Simulation summary

Formula; Symmetry; System; Functional; Remark; Result; measured
orthorhombic RuMoN₂; Cmc2₁, orthorhombic; +2% biaxial strain in (001), no Poisson relaxation; DFT-PBEsol; -; N(E) within ~0.4 eV of EF 0.644 states/eV per atom; -
monoclinic Mn₂BO₄; P2₁/c, monoclinic; -; DFT-r2SCAN; -; max. atomic spin moment ms 4.500 μ_B; -
trigonal ScInN₂; P3m1, trigonal; -; BLYP; doubtful; hole effective mass mh* harmonically averaged over directions 1.103 m0; -
rhombohedral AlInMgO₄; R3m, rhombohedral; at 1.5 GPa; DFT-PBEsol; -; electron effective mass 0.30 m0; -
orthorhombic RuPdCoFe; Pmmm, orthorhombic; -; DFT-PBE; -; calculated band-gap energy 0.00 eV; -
orthorhombic Al₂ScYN₄; Pmm2, orthorhombic; [100] axis strained uniaxially by -3%; r2SCAN+rVV10; -; electron effective mass 0.36 m0; -
trigonal Al₃CuCo; P3m1, trigonal; -; DFT-PBE; -; ρλ along the c-axis 24.47 10⁻¹⁶ Ω m²; -
trigonal CdPbSeTe; P3m1, trigonal; -; DFT-PBEsol; -; E_f -0.30 eV/atom; -
rhombohedral AlInSc₂N₄; R3̄m, rhombohedral; [0001] axis strained uniaxially by -2%; PET-OMat-S (machine-learned potential); -; "energy relative to the unstrained structure 5.006 meV atom⁻¹; axial stress under uniaxial loading (tensile positive) -7.163 GPa"; -
rhombohedral Sn₃PbCo₃Mn; R3, rhombohedral; -; MACE-MPA-0 (machine-learned potential); -; B0 100 GPa; -
rhombohedral Ge₂Bi₂Te₅; R3m, rhombohedral; -; DFT (LDA); -; mean atomic volume 30.3 Å^3/atom; -
LiSbO3; R-3; -1.5% biaxial strain in the (11-20) plane; DFT-PBE; -; mean atomic volume 11.6 Å^3/atom; unstrained LiSbO3 (Pnna): volume 10.78 Å³/atom (diffraction)
tetragonal RuCuBaYO₅; P4mm, tetragonal; -0.8% (001) biaxial strain; DFT-PBEsol; doubtful; net spin moment 0.03 μB per atom; -
rhombohedral GeSb₂Se₂Te₂; R3m, rhombohedral; [112̄0] axis strained uniaxially by +2%; rev-vdW-DF2; -; mean atomic volume 28.7 Å^3/atom; -
tetragonal HgCs₂F₄; I4/mmm, tetragonal; -; DFT (LDA); -; calculated band-gap energy 2.15 eV; -
Ag12Sn3Sb; Pmm2; -; PET-OMat-S (machine-learned potential); without LO-TO splitting; maximum zone-center phonon frequency (no LO-TO splitting) 137 cm^-1; -